We ran GGA-PBE on monoclinic Cu$_2$Te (dicopper telluride) [C2/c] and found that its closest interatomic contact involving copper is 2.509 Å.

When a sheet of W2TeSe3 is calculated with HSE06@PBE (remark: doubtful), the ionisation energy is 5.32 eV.

When a two-dimensional (2D) nanosheet of TaPtS$_4$ (+3% in-plane biaxial strain) is calculated with GGA-PBE (remark: without LO-TO splitting), the highest-frequency Γ mode without LO–TO splitting is 322 cm-1.

When a sheet of WTe2 (+0.5% biaxial strain in its plane) is calculated with r²SCAN, the ionisation energy is 4.90 eV.

We ran MACE-MPA-0 (machine-learned potential) on rhombohedral TaWB$_2$ [R-3m] and found that its heat of formation is -0.45 eV/atom.

When CdZn3S3Se [Cm] (-0.8% biaxial strain in the (001) plane) is calculated with r²SCAN, the atomic volume is 21.6 Å^3/atom.

When HfSnS4 [Cmmm] is calculated with GGA-PBEsol, the heat of formation is -0.88 eV/atom.

When Bi [P4/nmm] is calculated with GGA-PBE, the density is 9.867 g cm⁻³, the nearest-neighbor distance averaged over all atoms is 3.267 Å, the unit-cell parameter a is 4.640 Å, the unit-cell parameter c is 3.267 Å and the closest interatomic contact involving bismuth is 3.267 Å. As measured, Bi (phase not stated) has a density of 9.8 g/cm³ (solid phase).

We ran SevenNet-l3i5+D3(BJ) (machine-learned potential) on beta-tritin tetranitride (remark: without LO-TO splitting) and found that its highest-frequency Γ mode without LO–TO splitting is 730 cm-1.

When tetragonal Pb$_2$HfTiO$_6$ [P4mm] (+1.6% equibiaxial strain in (001)) is calculated with GGA-PBEsol, the hole effective mass (harmonic mean over directions) is 0.569 m0.

When trigonal Cd$_2$ZnS$_2$Se [P3m1] is calculated with GGA-PBE (remark: without LO-TO splitting), the highest-frequency Γ mode without LO–TO splitting is 304 cm-1.

When trigonal TiSnS$_4$ [P3m1] (at 2 gigapascals) is calculated with HSE, the calculated energy band gap is 0.92 eV.

We ran GGA-PBE on rhombohedral LaAlO3 [R-3c] and found that its atomic volume is 11.2 Å^3/atom. Measurements on it find a volume of 10.85 Å³/atom (diffraction).

We ran SevenNet-l3i5 (machine-learned potential) on tetragonal Sr$_2$NbTiO$_6$ [P4/mmm] (remark: without LO-TO splitting) and found that its highest-frequency Γ mode without LO–TO splitting is 596 cm-1.

When cubic NaMnH$_3$ [Pm-3m] ((111)-plane biaxial strain: +1.5%, cell clamped out of plane) is calculated with SevenNet-0 (machine-learned potential) (remark: not the ground state), the strain-induced change in total energy is 1.571 meV/atom and the mean biaxial stress (tension positive) is 1.770 GPa.

When rhombohedral Lu$_2$GaAlO$_6$ [R3] is calculated with GGA-PBE, the CBM effective mass is 0.38 m0.